Calculated properties

orthorhombic MgSiN2 in Pna21
functional: PBE
theoretical band gap: 4.2 eV
experiment: band gap = 5.6 eV (wurtzite-type superstructure, orthorhombic, powder, X-ray absorption and emission spectroscopy)

BiNbCl8 in P2
functional: HSE06@PBE
theoretical band gap: 3.0 eV

Ag$_{2}$CeYSe$_{4}$ in C2/m
functional: PBE0
theoretical band gap: 3.0 eV

Na$_{2}$CdPb(1 1 0) slab in F$\bar{4}$3m, 10.6 Å film
functional: WC
theoretical band gap: 0.0 eV

theta-Al2O3 in C2/m
functional: HSEsol
theoretical band gap: 6.4 eV
experiment: band gap = 7.4 eV (θ)

In$_{3}$Al$_{3}$SbP$_{2}$As$_{3}$ in P31m
functional: optB86b-vdW
theoretical band gap: 0.6 eV

antifluorite disodium selenide(1 1 0) slab, 9.7 Å film
functional: HSE06@PBE
theoretical band gap: 2.8 eV

SrGa$_{4}$ in I4/mmm
functional: PBE
theoretical band gap: 0.0 eV

Bi$_{2}$SeTe$_{2}$ in R3m, free-standing 2D crystal, 2 layers
functional: HSE06
theoretical band gap: 0.9 eV
experiment: bulk Bi2SeTe2 (kawazulite, rhombohedral tetradymite-type, R-3m): band gap = 0.3 eV (single crystal, 295 K, infrared reflectance with Kramers-Kronig analysis)

TaP$_{4}$(1 0 1) slab in P4/mmm, 8.1 Å film
functional: r2SCAN
theoretical band gap: 0.0 eV

HgSbS$_{2}$Cl in Pnma
functional: PBE0@PBE
theoretical band gap: 2.6 eV

AgAl(11$\bar{2}$0) slab in R$\bar{3}$m, 7.4 Å film
functional: r2SCAN+SOC
theoretical band gap: 0.0 eV